DFT results

r2SCAN+D3(BJ) run on monoclinic La5YCl6 in Cm finished: enthalpy of formation = -1.7 eV/atom
GGA-PBEsol run on trigonal PtTe2 in P-3m1, -0.8% equibiaxial strain in (0001) (remark: doubtful: it relaxed to a cell whose proportions differ from the given one's by over 8%) finished: atomic volume = 24 Å3/atom [experiment: unstrained PtTe2 (P-3m1): volume 24.43 Å³/atom (diffraction)]
r2SCAN meta-GGA run on orthorhombic SnSi4C in Imm2 finished: wavenumber of the lowest-lying optical phonon at the Brillouin zone centre (negative if imaginary) = 81.54 1/cm
MACE-MPA-0 (machine-learned potential) run on Pd6AgAu3Sn2 in Cm finished: atomic volume = 17 Å3/atom
PET-OMAD-S (machine-learned potential) run on rhombohedral ordered In0.4Ga0.4Al0.2Sb in R3m finished: K0 = 43 GPa
BEEF-vdW run on Mg2Zn2SeS3 in C2 finished: atomic volume = 23 Å3/atom
HSE06 hybrid DFT run on rhombohedral BeZnS2 in R3m finished: calculated electronic band gap = 3.9 eV
PET-OMat-S (machine-learned potential) run on tetragonal PdCuIn2 in P4/mmm finished: elastic constant C44 = 35.30 GPa, Poisson's ratio (Voigt–Reuss–Hill average) = 0.394, polycrystalline longitudinal sound velocity = 3.568 km/s, shear sound speed (polycrystalline) = 1.490 km/s, elastic-constant Debye temperature TD = 192.4 K
HSE06 hybrid DFT run on TaV2Pd2 in Fmmm finished: calculated electronic band gap = 0.0 eV
GGA-PBEsol run on tetragonal Y3Sc2AlN6 in P4/mmm finished: calculated electronic band gap = 0.0 eV
r2SCAN meta-GGA run on orthorhombic ordered CsSnCl2.5I0.5 in Amm2, +2% equibiaxial strain in (001) finished: wavenumber of the lowest-lying optical phonon at the Brillouin zone centre (negative if imaginary) = -109.5 1/cm
HSE06 hybrid DFT run on tetragonal YTiNbIr2 in I-4m2 finished: calculated electronic band gap = 0.0 eV
r2SCAN meta-GGA run on Zn2SSe in P-4m2, at 4.5 GPa finished: atomic volume = 20 Å3/atom
PET-OMat-S+D3(BJ) (machine-learned potential) run on LiCd2InSe2S2 in Fmm2 finished: enthalpy of formation = -0.8 eV/atom
GGA-PBEsol run on ZrSi2-type HfGe2, +0.75% equibiaxial strain in (001) finished: atomic volume = 18 Å3/atom [experiment: unstrained HfGe2 (Cmcm): volume 18.03 Å³/atom (diffraction)]
PET-OMAD-S (machine-learned potential) run on Fe3TiSi2 in P-3m1 finished: modulus of rigidity (Hill average) = 133.5 GPa, Hill-averaged Young's modulus = 335.8 GPa, highest zone-center phonon frequency of the computed cell = 355.9 1/cm, FeSi–FeTi mixing energy (Pm-3m endmembers as reference) = -175.2 meV atom⁻¹, Poisson's ratio (Voigt–Reuss–Hill average) = 0.258, polycrystalline longitudinal sound velocity = 7.682 km/s